DFT results

AuZn5 in No. 65; MACE-MPA-0 (machine-learned potential); atomic volume 15.2 Å^3/atom
NiAuCuIn in No. 131; PET-OMat-S (machine-learned potential); atomic volume 15.2 Å^3/atom
Ga3Te2Se2 in No. 12; PBEsol; atomic volume 23.3 Å^3/atom
La3AsS3 in No. 11, -1.6% uniaxial strain along [001]; PBEsol; atomic volume 27.8 Å^3/atom
rosiaite (lead metaantimonate); MACE-MPA-0 (machine-learned potential); atomic volume 15.3 Å^3/atom; vs measured: volume = 14.54 Å³/atom (diffraction)
Hg3Zn2S5 in Cm; AM05; atomic volume 22.6 Å^3/atom
Zr4N3 in R3m; r²SCAN; atomic volume 13.9 Å^3/atom
Pt5Al in No. 123; EAM (force field); atomic volume 15.1 Å^3/atom
CaIn2Te4 in No. 97, -4.5% biaxial strain in the (001) plane; r²SCAN; atomic volume 32.2 Å^3/atom
Zr2GeSbTe2 in P-4m2; r²SCAN+D3(BJ); atomic volume 23.0 Å^3/atom
FeCo3Pd in P-1, P-1 order with 75% unlike pairs; EAM (force field); atomic volume 12.1 Å^3/atom
BaLuTe2F in P4/mmm; r²SCAN; atomic volume 30.7 Å^3/atom